Simulation summary

DFT-PBE predicts that CoCuAl2 (P4/mmm) (remark: without LO-TO splitting) has a highest optical phonon frequency at Γ of 359 cm⁻¹.
GFN1-xTB (tight binding) predicts that hexagonal-diamond Ge (remark: without LO-TO splitting) has a highest optical phonon frequency at Γ of 231 cm⁻¹. Measurements on it find a highest zone-centre phonon of 299 cm⁻¹ (4-layer polytype, powder, Raman).